Computed values

Crystal & Symmetry & Case & Theory & Remark & Result & experiment \\
\hline
Bi2O2BrI & - & neutral antisite iodine on the bromine sublattice (IBr) in a sheet, supercell size: 24 atoms & DFT-HSE06 & - & calculated maximum bandgap in the neighbourhood of the Fermi energy 2.303 eV; calculated energy gap between occupied and unoccupied states 2.303 eV & - \\
rhombohedral Sb2Se2Te & No. 166 & nickel at the antimony position (NiSb), substitution level 1/26 & RS-DDH & doubtful: the k-mesh, or the interpolation on it, may be too coarse & calculated maximum bandgap in the neighbourhood of the Fermi energy 0.470 eV; net μ_spin per cell 3 μB & - \\
rhombohedral MgTe & No. 166 & - & rSCAN & - & calculated maximum bandgap in the neighbourhood of the Fermi energy 2.469 eV; calculated energy gap between occupied and unoccupied states 2.469 eV & MgTe (phase not stated): band gap 3.5 eV (approximate value) \\
monoclinic Ag2Te3Mo3O16 & No. 5 & neutral vacant oxygen site (VO) (site 4 of 8), supercell size: 24 atoms & DFT-HSE06 & - & calculated maximum bandgap in the neighbourhood of the Fermi energy 2.221 eV; calculated energy gap between occupied and unoccupied states 2.221 eV & undoped Ag2Te3Mo3O16 (C2): band gap 2.85 eV \\
Al2Te3 & I41md & - & DFT-r2SCAN & - & calculated maximum bandgap in the neighbourhood of the Fermi energy 2.103 eV; calculated energy gap between occupied and unoccupied states 2.103 eV & Al2Te3 (phase not stated): band gap 2.5 eV \\
Bi2Ge3O9 & P63/m & B substituting for Ge, 1 in 6 & DFT-HSE06 & - & calculated maximum bandgap in the neighbourhood of the Fermi energy 2.497 eV; calculated energy gap between occupied and unoccupied states 2.181 eV; net μ_spin per cell 1 μB; largest local magnetic moment (spin contribution) 0.387 μB & - \\
K2TaNbO6 & Cm & Zr substituting for Nb, 1 in 4 & DFT-PBEsol & - & calculated maximum bandgap in the neighbourhood of the Fermi energy 2.205 eV; calculated energy gap between occupied and unoccupied states 0.000 eV & undoped KTa0.5Nb0.5O3 (alloy): band gap 3.6 eV \\
orthorhombic Cu2GeSeTe2 & No. 36 & neutral vacant tellurium site (VTe), supercell size: 36 atoms & HSEsol & - & calculated maximum bandgap in the neighbourhood of the Fermi energy 0.436 eV; calculated energy gap between occupied and unoccupied states 0.436 eV & - \\
Na2SiTeO6 & R3 & Se substituting for Te, 1 in 4 & DD-r²SCANH & - & calculated maximum bandgap in the neighbourhood of the Fermi energy 7.247 eV; calculated energy gap between occupied and unoccupied states 7.247 eV & - \\
In3AlAs2Sb2 & Pmm2 & Se substituting for As (next to 4 In), 1 in 8 & DFT-HSE06 & - & calculated maximum bandgap in the neighbourhood of the Fermi energy 0.314 eV; calculated energy gap between occupied and unoccupied states 0.000 eV & - \\
tetragonal CdZn3S2Te2 & No. 115 & - & HISS & - & calculated maximum bandgap in the neighbourhood of the Fermi energy 2.248 eV; calculated energy gap between occupied and unoccupied states 2.248 eV & - \\
CdHg2STe2 & C2 & - & DSH & - & calculated maximum bandgap in the neighbourhood of the Fermi energy 2.064 eV; calculated energy gap between occupied and unoccupied states 2.064 eV & - \\
cubic NaIn2GaF6 & No. 225 & - & DFT-HSE06 & - & calculated maximum bandgap in the neighbourhood of the Fermi energy 4.092 eV; calculated energy gap between occupied and unoccupied states 4.092 eV & - \\
monoclinic MgBe2Se3 & No. 9 & sulfur at the selenium position (SSe) (next to 3 Be and 1 Mg), doped with 16.7% sulfur & DFT-HSE06 & - & calculated maximum bandgap in the neighbourhood of the Fermi energy 3.489 eV; calculated energy gap between occupied and unoccupied states 3.489 eV & - \\
orthorhombic Rb2AsP2 & No. 69 & neutral antisite arsenic on the phosphorus sublattice (AsP), supercell size: 50 atoms & DFT-HSE06 & - & calculated maximum bandgap in the neighbourhood of the Fermi energy 1.267 eV; calculated energy gap between occupied and unoccupied states 1.267 eV & - \\
monoclinic Cd3HgSe2Te2 & No. 6 & neutral vacant tellurium site (VTe) (next to 3 Cd and 1 Hg), supercell size: 32 atoms & DFT-r2SCAN & - & calculated maximum bandgap in the neighbourhood of the Fermi energy 1.005 eV; calculated energy gap between occupied and unoccupied states 1.005 eV & - \\
Ti2Cl3Br3 & P-62m & neutral Cl interstitial, 24-atom cell & MGGAC & - & calculated maximum bandgap in the neighbourhood of the Fermi energy 0.630 eV; calculated energy gap between occupied and unoccupied states 0.000 eV & - \\
monoclinic KP2BiS6 & No. 4 & neutral vacant phosphorus site (VP) (site 2 of 2), supercell size: 40 atoms & DFT-HSE06 & - & calculated maximum bandgap in the neighbourhood of the Fermi energy 1.592 eV; calculated energy gap between occupied and unoccupied states 1.592 eV; net μ_spin per cell 1 μB; largest local magnetic moment (spin contribution) 0.476 μB & undoped KP2BiS6 (P21): band gap 2.3 eV (powder, 295 K, UV-vis diffuse reflectance) \\
trigonal InGa7Te4S4 & No. 156 & arsenic at the tellurium position (AsTe) (site 2 of 4), substitution level 1/12 & HSE06+D3(BJ) & - & calculated maximum bandgap in the neighbourhood of the Fermi energy 0.349 eV; calculated energy gap between occupied and unoccupied states 0.000 eV & - \\
tetragonal Cs2AsBr5 & No. 107 & neutral vacant bromine site (VBr) (site 1 of 2), supercell size: 32 atoms & DFT-HSE06 & - & calculated maximum bandgap in the neighbourhood of the Fermi energy 2.278 eV; calculated energy gap between occupied and unoccupied states 2.278 eV; net μ_spin per cell 1 μB; largest local magnetic moment (spin contribution) 0.557 μB & - \\
tetragonal K4GaBr5 & No. 79 & neutral vacant bromine site (VBr) (6-fold site), supercell size: 30 atoms & DFT-HSE06 & - & calculated maximum bandgap in the neighbourhood of the Fermi energy 2.750 eV; calculated energy gap between occupied and unoccupied states 1.204 eV; net μ_spin per cell 1 μB; largest local magnetic moment (spin contribution) 0.255 μB & - \\
monoclinic MgCd3Sn2O6 & No. 6 & neutral vacant tin site (VSn) (site 1 of 2), supercell size: 24 atoms & HSE06+D3 & - & calculated maximum bandgap in the neighbourhood of the Fermi energy 1.114 eV; calculated energy gap between occupied and unoccupied states 1.114 eV & - \\
Na3MgHP2O8 & P-1 & neutral P vacancy, 45-atom cell & DFT-HSE06 & doubtful & calculated maximum bandgap in the neighbourhood of the Fermi energy 3.419 eV & - \\
Mg3Zn3Se4Te2 & P3m1 & As substituting for Te (site 1 of 2), 1 in 6 & DFT (LDA) & doubtful & calculated maximum bandgap in the neighbourhood of the Fermi energy 0.545 eV & - \\
monoclinic SnPSe3 & No. 14 & sulfur at the selenium position (SSe) (site 2 of 3), substitution level 1/24 & DFT-HSE06 & - & calculated maximum bandgap in the neighbourhood of the Fermi energy 2.419 eV; calculated energy gap between occupied and unoccupied states 2.419 eV & undoped SnPSe3 (P21/c): band gap 1.73 eV (single crystal) \\
monoclinic WAlO4 & No. 12 & hafnium at the tungsten position (HfW), substitution level 1/8 & DFT-HSE06 & - & calculated maximum bandgap in the neighbourhood of the Fermi energy 2.242 eV; calculated energy gap between occupied and unoccupied states 2.242 eV & - \\
CaLaAsSe & R3m & neutral Ca vacancy, 28-atom cell & DFT-HSE06 & - & calculated maximum bandgap in the neighbourhood of the Fermi energy 0.791 eV; calculated energy gap between occupied and unoccupied states 0.497 eV; net μ_spin per cell 2 μB; largest local magnetic moment (spin contribution) 0.408 μB & - \\
tetragonal SrAc2S2H4 & No. 139 & neutral native sulfur interstitial (S_i), supercell size: 45 atoms & r²SCAN0 & - & calculated maximum bandgap in the neighbourhood of the Fermi energy 3.456 eV; calculated energy gap between occupied and unoccupied states 3.456 eV & - \\
hexagonal MoSTe & No. 187 & arsenic at the sulfur position (AsS), substitution level 1/8 & r²SCAN+rVV10 & - & calculated maximum bandgap in the neighbourhood of the Fermi energy 0.270 eV; calculated energy gap between occupied and unoccupied states 0.000 eV & - \\
cristobalite-type GeO2 & No. 92 & - & DFT-HSE06 & - & calculated maximum bandgap in the neighbourhood of the Fermi energy 5.498 eV; calculated energy gap between occupied and unoccupied states 5.498 eV & GeO2 (rutile, P42/mnm): band gap 4.68 eV \\
high-temperature hexagonal BaAl2O4 & - & bromine at the oxygen position (BrO) (5-fold site), doped with 4.17% bromine & HISS & - & calculated maximum bandgap in the neighbourhood of the Fermi energy 3.667 eV; calculated energy gap between occupied and unoccupied states 1.944 eV; net μ_spin per cell 1 μB; largest local magnetic moment (spin contribution) 0.029 μB & BaAl2O4 (P63): optical gap 6.5 eV (roughly, at 10 K, by ultraviolet excitation spectroscopy, on a powder) \\
beta-Sr2SiO4 & - & sulfur at the oxygen position (SO) (site 3 of 4), substitution level 1/16 & DFT-PBEsol & - & calculated maximum bandgap in the neighbourhood of the Fermi energy 4.197 eV; calculated energy gap between occupied and unoccupied states 4.197 eV & - \\